Benchmark for LiRuIn2 (Fm-3m)

Volume. Calculations give 16.62 Å³/atom with a learned potential, on a structure that the potential relaxed and DFT didn't, by a learned potential, on a structure that it relaxed and DFT didn't. Measurements give 16.69 Å³/atom (diffraction).